crystal & symmetry & case & theory & result & lab value \\
\hline
TiAg & P4/nmm & - & r²SCAN & volume 17 Å³/atom & TiAg (P4/mmm): volume = 17.17 Å³/atom (diffraction) \\
orthorhombic Ca(OH)$_2$·H$_2$O & Pmc2$_1$, No. 26 & - & r²SCAN+rVV10 & magnetic moment 0.0 μB/atom & - \\
KPtF3 & Pm-3m & - & r²SCAN & formation energy -1.8 eV/atom & - \\
hexagonal B3 Ir2 & P6$_3$/mmc, No. 194 & ISPIN = 1 & r²SCAN & bulk modulus 301 GPa & - \\
monoclinic As2 Co1 Fe1 Na1 & P2$_1$/m, No. 11 & - & PBE & largest atomic moment 1.70 μB; magnetisation 0.00 T; size of the spin polarisation at Fermi level 0.0 %; lead of parallel spins over the best other order -34 meV per magnetic atom & - \\
VS & P63/mmc & - & r²SCAN+rVV10 & density 4.46 g/cm³; cohesive energy 5.34 eV/atom & density = 4.89 g/cm³ (hexagonal, theoretical density) \\
hexagonal Ba1 Bi1 F6 Tl1 & P$\bar{6}$, No. 174 & - & HSEsol & calculated least direct gap 4.86 eV; calculated band gap with spin-orbit coupling 4.37 eV; density 7.62 g/cm³; energy above competing phases 30 meV/atom & - \\
purple bronze TlMo$_6$O$_{17}$ & - & - & r²SCAN & formation energy -2.1 eV/atom & - \\
rhombohedral Ac3 Sb1 Se3 & R3c, No. 161 & - & r²SCAN+rVV10 & density 7.96 g/cm³; energy above competing phases 0 meV/atom; cohesive energy 5.33 eV/atom & - \\
tetragonal C1 Os1 Y1 & P4$_2$/mmc, No. 131 & - & PBE & magnetic moment 0.0 μB/atom & - \\
Ca2Al2O5 & Ima2 & - & HSE06 & calculated least direct gap 5.30 eV & - \\
Be3B12C2 & R3m & - & r²SCAN & magnetic moment 0.0 μB/atom & - \\